Calculated properties

calcite CaCO3 in No. 167, neutral vacancy on the O sublattice, simulation box of 40 atoms by LDA -> calculated largest energy gap near the Fermi level 3.133 eV, calculated ε(lowest unoccupied) − ε(highest occupied) 3.133 eV
Sn2BiSb3Te8 in No. 6, freestanding sheet, 1L by LDA -> cleaving energy 0.28 J/m2
CrGeTe2 in No. 58 by PET-OMat-S (machine-learned potential) -> lowest zone-centre optic mode frequency (negative when imaginary) -28.11 cm^-1
Al2Fe2Co in No. 12 by PBE -> ρ 6.014 g/cm3, average nearest-neighbour interatomic distance 2.462 angstrom, mean interatomic distance between iron and its 8 nearest neighbouring atoms 2.503 angstrom, mean interatomic distance between aluminum and its 8 nearest neighbouring atoms 2.563 angstrom
AlCu in R-3m, Ag substituting for Cu, 1 in 16 by PBEsol -> cell length a 2.764 angstrom, lattice constant c 12.26 angstrom, mean distance between the dopant and its 12 nearest neighbours 2.729 angstrom, relative change in mean atomic volume 1.312 %
InScZnO4 in No. 160, (11-20) surface, 6.8 Å thick by PBEsol -> surface energy γ 1.10 J/m2
Sn4GeC3 in No. 215 by PW91 -> atomic volume 19.6 Å³/atom
SnSi4C5 in P3m1 by PBE -> calculated largest energy gap near the Fermi level 1.065 eV, calculated ε(lowest unoccupied) − ε(highest occupied) 1.065 eV
MoSSe in No. 164, freestanding sheet, number of layers: 5 by PET-MAD-S 1.6+D3(BJ) (machine-learned potential) -> cleaving energy 0.48 J/m2
GeSi2C2Sn in No. 156 by PBE -> K0 107 GPa
IrPtGeSi in No. 11 by PBEsol -> atomic volume 15.2 Å³/atom
HfSTe in No. 12 by LDA -> mean density of states in a window of roughly ±0.2 eV centred on EF 0.172 states/eV per atom
Ni5Pd3Si2Ge6 in No. 6 by PET-OMat-S (machine-learned potential) -> polycrystalline shear wave velocity 2.417 km s⁻¹, Debye temperature from elastic wave velocities 331.9 K
VAg3 in No. 221, (111) surface, 7.2 Å thick by MACE-MPA-0 (machine-learned potential) -> surface energy γ 0.82 J/m2
3R-MoS2, freestanding sheet, 1L by LDA -> ionization potential 6.17 eV; vs expt.: MoS2 (2H monolayer, P63/mmc): ionisation energy 6.02 eV (monolayer, UPS)
Cu2CdSn in P-6m2, (11-20) surface, 6.3 Å film by PBEsol -> mean density of states in a window of roughly ±0.2 eV centred on EF 0.522 states/eV per atom
TiRuO4 in No. 113, neutral vacancy on the Ru sublattice, 24-atom host supercell, chemical potentials taken from the elemental phases by SevenNet-0 (machine-learned potential) -> energy of formation 3.51 eV
WTe2, In substituting for W in a sheet, 25% In by PBE -> out-of-plane distance between the outermost atoms 3.713 angstrom, mean distance between the dopant and its 6 nearest neighbours 2.955 angstrom, change in the in-plane area per atom 8.830 %
Ba2TiNbS6 in No. 164 by LDA (remark: without LO-TO splitting) -> highest optical phonon frequency at Γ 395 cm^-1
CdO, (001) film, about 12 Å thick, with Sr for the outermost Cd by r²SCAN -> ionization potential 2.96 eV
LiFe2ZnAs2 in No. 51, (110) surface, 5.8 Å thick by PBEsol (remark: doubtful) -> mean density of states in a window of roughly ±0.2 eV centred on EF 0.943 states/eV per atom
Ti2TaNbC4 in R3m by r²SCAN -> cell length a 3.121 angstrom, lattice constant c 30.49 angstrom
TiGaSb in No. 43, (100) surface, 5.3 Å thick by PBEsol -> mean density of states in a window of roughly ±0.2 eV centred on EF 0.790 states/eV per atom
PtNiS2 in R3m, sheet, 1 layer by SevenNet-l3i5 (machine-learned potential) (remark: doubtful: it includes the strain energy of another functional's geometry) -> enthalpy of formation -0.12 eV/atom